Compound, Space group, System, measured, Theory, Remark, Result
magnesium tin nitride (MgSnN2), #156, -, -, DFT (PBEsol), without LO-TO splitting, highest-frequency Γ mode without LO–TO splitting 658 cm-1
zirconium dodecaboride (ZrB12), #225, -, -, DFT (PBE), -, DOS within ~0.4 eV of EF 0.100 states/eV per atom
VSn2, Fddd, +1.6% uniaxial strain along [010], -, PET-OMAD-S (machine-learned potential), -, ΔE vs. the undeformed cell 2.003 meV atom⁻¹; tension-positive uniaxial stress 2.045 GPa
SiGe3, P3m1, -, -, HSE06 hybrid DFT, -, theoretical VBM–CBM gap 0.7 eV
Cd2Sb2O7, C2/m, -, -, r2SCAN meta-GGA, -, hole conductivity effective mass (directional harmonic mean) 2.132 mₑ
BaIn4Si3, #123, +1.6% uniaxial strain along [100], -, revPBE, -, volume per atom 27 A^3/atom
MnZn4S5, P3m1, -1.6% biaxial strain in the (11-20) plane, -, DFT (PBEsol), -, hole conductivity effective mass (directional harmonic mean) 0.684 mₑ; maximum local spin moment 4.444 μB
ordered MoS0.5Se1.5, #156, -, -, DFT (PBE), doubtful: it includes the strain energy of another functional's geometry, E − E(P-6m2 ordering) -2.593 meV atom⁻¹
TaTiSi2, #65, -, -, DFT (PBEsol), -, DOS within ~0.2 eV of EF 0.547 states/eV per atom
Ba2Li2CS, #187, -, -, DFT (PBEsol), -, ΔHf -0.4 eV atom⁻¹
Rb2SnBr4Cl2, #139, -, -, DFT (PBEsol), -, volume per atom 32 A^3/atom
NbWSi4, #38, -1.2% biaxial strain in the (010) plane, -, r2SCAN meta-GGA, -, lattice parameter a 4.000 Å; cell length b 3.337 Å; c lattice constant 12.62 Å; volumetric mass density 7.668 g/cm³; mean nearest-neighbour (NN) spacing 2.576 Å; min. Si–1NN distance 2.544 Å
osbornite (titanium nitride), -, +1.5% biaxial strain in the (001) plane, unstrained TiN (Fm-3m): volume 9.49 Å³/atom (diffraction), GFN1-xTB (tight binding), -, volume per atom 9 A^3/atom
Sr2HfFeO6, #225, "+1.6% biaxial strain in the (001) plane, other dimensions held", -, r2SCAN meta-GGA, doubtful, total magnetic moment per atom 0.4 μB/atom
Co2PdNi4, #166, "+2.4% biaxial strain in the (0001) plane, other dimensions held", -, DFT (PBE), -, DOS within ~0.2 eV of EF 1.470 states/eV per atom; degree of spin polarisation around EF -76.23 %; maximum local spin moment 1.847 μB; ΔE vs. the undeformed cell 17.68 meV atom⁻¹; mean biaxial stress (tension positive) 9.639 GPa
ordered Sn0.2Ge0.8Se0.2Te0.8, #8, "-3% biaxial strain in the (100) plane, other dimensions held", -, rVV10, -, electron effective mass 0.29 mₑ
HfTiGe2, R-3m, -, -, LDA (VWN), -, DOS within ~0.2 eV of EF 0.293 states/eV per atom; ⟨vF⟩ 3.843 10⁵ m/s
ScB2As3, #164, -, -, DFT-LDA, -, DOS within ~0.4 eV of EF 0.530 states/eV per atom
ordered Hf0.5Zr0.5Se2, #166, "+1% biaxial strain in the (0001) plane, other dimensions held", -, DFT (PBEsol), -, theoretical VBM–CBM gap 0.0 eV
Ca5ZnO6, #187, -1.5% biaxial strain in the (0001) plane, -, DFT (PBE), -, electron effective mass 0.51 mₑ
Ba3ZrRu2O9, P4/mmm, -, -, MACE-MPA-0 (machine-learned potential), -, ΔHf -2.4 eV atom⁻¹
Mg6CoNi2, #3, +1% biaxial strain in the (001) plane, -, EAM (force field), doubtful: it relaxed to a cell whose proportions differ from the given one's by over 8%, volume per atom 19 A^3/atom
ordered KBr0.5I0.5, #123, +2.25% shear strain between [100] and [001], -, DFT-LDA, -, theoretical VBM–CBM gap 3.2 eV
Mn3WP2As2, #6, -, -, DFT (PBEsol), -, total magnetic moment per atom 0.7 μB/atom
CaPd2Ge2, I4/mmm, -, -, MACE-MPA-0 (machine-learned potential), -, volume per atom 19 A^3/atom
TiFeCoNi, #99, on the lattice of TiFeCoPt, -, DFT (PBE), -, mean nearest-neighbour (NN) spacing 2.545 Å; average distance from the Ni site to its 14 nearest neighbors 2.787 Å
diaspore-type ScHO2, -, -, "ScHO2 (orthorhombic, Cmcm): density 3020 kg/m³", r2SCAN+D3(BJ), -, volumetric mass density 3.305 g/cm³; mean nearest-neighbour (NN) spacing 1.442 Å; lattice parameter a 10.29 Å; cell length b 3.211 Å; c lattice constant 4.743 Å; shortest interatomic distance involving Sc 2.052 Å
MgGeN2, P3m1, at 4 GPa, "MgGeN2 (Pna21): band gap 4.28 eV (film, optical transmittance)", HSE06@PBE, -, theoretical VBM–CBM gap 1.6 eV
In4Ga3PAs6, #160, -1.5% uniaxial strain along [0001], -, DFT (PBE), -, ΔE vs. the undeformed cell 1.868 meV atom⁻¹; tension-positive uniaxial stress -1.462 GPa
Hf3Ta3BC5, #8, -, -, r2SCAN meta-GGA, -, DOS within ~0.4 eV of EF 0.244 states/eV per atom
SrCaSb4O12, P-31m, -, -, MACE-MPA-0 (machine-learned potential), -, second-order elastic constant C44 38.07 GPa
rutile tin dioxide, -, -, volume 11.92 Å³/atom (diffraction), r2SCAN+D3(BJ)-ATM, -, volume per atom 12 A^3/atom